First-principles data

MACE-MPA-0 (machine-learned potential) gives mercury(II) telluride (HgTe) in No. 216 an incompressibility of 38 GPa. In experiments on HgTe (F-43m), the bulk modulus is 42.3 GPa.

DFT-LDA gives ordered Hf0.5Ti0.5O2 in No. 115 an average volume per atom of 10.0 Å³/atom.

HSE06@PBE predicts that MgY2O4 in No. 139 has a calculated E_g^dir of 4.972 eV.

DFT-LDA predicts that Zr2InS3 in No. 164 has an E_f of -1.49 eV per atom.

GGA-PBE gives Ta3NbP4 in P3m1 an average volume per atom of 19.5 Å³/atom.

SevenNet-0 (machine-learned potential) predicts that FeNi2Ge in No. 123 (remark: not the ground state) has an average volume per atom of 11.7 Å³/atom.

MACE-MPA-0 (machine-learned potential) gives NbHf3O8 in No. 10 (under uniaxial strain of +2% in the [010] direction) an average volume per atom of 12.7 Å³/atom.

DFT-LDA predicts that orthorhombic germanium(II) sulfide (+1.2% isotropic strain within the (100) plane) has a hole effective mass m_h* harmonically averaged over directions of 0.360 m0, an energy relative to the unstrained structure of 1.722 meV per atom and a mean biaxial stress (tension positive) of 1.413 GPa. When unstrained GeS (orthorhombic layered, Pnma) is measured, the hole mass is 2.44 m_e (along c, 77 K, ARPES).